HSE run on intermetallic Y3RhAl3Sn2 [P31m] finished: DOS within ~0.4 eV of EF = 0.261 states/eV per atom
GGA-PBEsol run on hafnium zirconium niobium nitride (HfZr2NbN4) [R3m], (11-20)-oriented surface, 4.8 Å thick finished: calculated energy band gap = 0.00 eV
MS-PBEl run on Pt [I4/mmm], Y on a lattice site, sublattice concentration 1/36 (remark: doubtful: it includes the strain energy of another functional's geometry) finished: substitution energy E_sub = -3.20 eV
MEAM (force field) run on V [Pm-3n] finished: volume = 13.7 Å^3/atom [measured: V (Im-3m): volume 13.88 Å³/atom (diffraction)]
HSE run on cobalt palladium germanide (CoPdGe4) [R-3m], neutral Pd on the Co site, simulation box of 24 atoms finished: DOS within ~0.4 eV of EF = 0.281 states/eV per atom
GGA-PBEsol run on intermetallic Pd3Au3Ag [P63/m] finished: E_f = -0.06 eV atom⁻¹
MACE-MPA-0 (machine-learned potential) run on titanium ruthenium germanide (TiRu4Ge3) [I4/mmm], (100)-oriented surface, 10.6 Å thick finished: surface formation energy = 1.56 J m-2
TM run on NdTeCl [P4/nmm] finished: maximum spin magnetic moment on a single atom = 2.918 Bohr magnetons